First-principles data

LiZnFeF6 in P-421m
functional: r2SCAN+U
volume: 11.1 Å³/atom

CaTmNiGe₃ in P6/mmm, no spin
functional: r²SCAN
volume: 19.9 Å³/atom

rubidium lead trifluoride (RbPbF₃) in R3c
functional: PBEsol
volume: 20.6 Å³/atom

Li₂AgAs in F4̄3m
functional: r2SCAN+rVV10
volume: 15.3 Å³/atom

BeSiF₆ in Fm3̄m
functional: r2SCAN0
volume: 9.9 Å³/atom

SrCr₂UO₆ in Pmn2₁
functional: r²SCAN
volume: 11.5 Å³/atom

Ac₄BiO₄Br in C2/m
functional: r2SCANh
volume: 24.8 Å³/atom

bismuth zinc titanate (Bi₂ZnTiO₆) in R3
functional: HSE06
volume: 12.9 Å³/atom

Tl2AgFeBr6 in I4/m
functional: r2SCAN+rVV10
volume: 28.6 Å³/atom

KNa₄BiO₅ in C2/m
functional: r2SCAN+rVV10
volume: 15.1 Å³/atom

Cs3As2Cl9 in R3m
functional: r2SCAN+rVV10
volume: 29.4 Å³/atom

Li₄MnNiN₂ in Pmma
functional: r²SCAN
volume: 10.7 Å³/atom

Co₃Pd in P6₃/mmc
functional: r²SCAN
volume: 11.9 Å³/atom

Rb₃LaV₂O₈ in P3̄m1
functional: r²SCAN
volume: 18.6 Å³/atom

NbV₃O₆ in R3
functional: r2SCAN+U
volume: 10.7 Å³/atom

HfTiO4 in P21
functional: r²SCAN
volume: 10.2 Å³/atom

NaZr₂AsTe₂ in R3̄m
functional: r2SCAN+rVV10
volume: 24.9 Å³/atom

LiTi3O5 in Cm
functional: r²SCAN
volume: 9.6 Å³/atom

KRuP in P213
functional: r2SCAN+rVV10
volume: 21.6 Å³/atom

LiSrSb in Pnma
functional: r2SCANh
volume: 27.5 Å³/atom
observed: volume = 27.29 Å³/atom (diffraction)

W5B4 in P-4m2
functional: r²SCAN
volume: 11.0 Å³/atom

BaEu2TiO5 in Immm
functional: r²SCAN
volume: 14.8 Å³/atom

Mn3RuSnSb3 in C2/c
functional: r²SCAN
volume: 20.4 Å³/atom

Y₂Ni₁₅Ag₂ in R3̄m
functional: r²SCAN
volume: 12.9 Å³/atom